DFT results

| formula | symmetry | case | method | volume per atom [A^3/atom] | experiment |
|---|---|---|---|---|---|
| Ga₃Al₃P₅As | P3m1, trigonal | -0.5% biaxial strain parallel to (0001) | RPBE | 22 | - |
| Hf4ZrN5 | R-3m | - | DFT-PBEsol | 11 | - |
| Sr₄MgTi₃O₁₀ | I4/mmm, tetragonal | - | DFT-PBEsol | 13 | - |
| RuNiGe2 | Pmn21 | - | DFT-PBEsol | 14 | - |
| Zr₂W₃N₅ | R3̄m, rhombohedral | - | DFT-PBE | 11 | - |
| TiMo₂SnSe₈ | C2/m, monoclinic | - | DFT-PBEsol | 22 | - |
| Na3Hg | Fm-3m | at 6 GPa | DFT (LDA) | 20 | - |
| Ga3Al3N4Sb2 | P3m1 | at 2 GPa | rev-vdW-DF2 | 15 | - |
| CaZn₂ | Imma, orthorhombic | - | PET-OMat-S (machine-learned potential) | 21 | - |
| Au₃Ag₂In₂Sn₂ | Imm2, orthorhombic | -2.25% biaxial strain parallel to (100) | DFT-PBE | 23 | - |
| α-trilithium antimonide | - | - | rSCAN | 20 | volume 19.88 Å³/atom (diffraction) |
| CoNi₃Ge₂Si₂ | Pm, monoclinic | -1.5% biaxial strain parallel to (001) | DFT-PBE | 13 | - |
| ZnCu₃O₄ | P4mm, tetragonal | - | PBE+D3(BJ) | 12 | - |
| MgLaHg₂ | Fm3̄m, cubic | - | PET-OMat-S (machine-learned potential) | 26 | - |
| Heusler YAu2In | Fm-3m | - | PET-OMAD-S (machine-learned potential) | 20 | volume 20.58 Å³/atom (diffraction) |
| PtSe | Fm3̄m, cubic | - | DFT-PBEsol | 18 | - |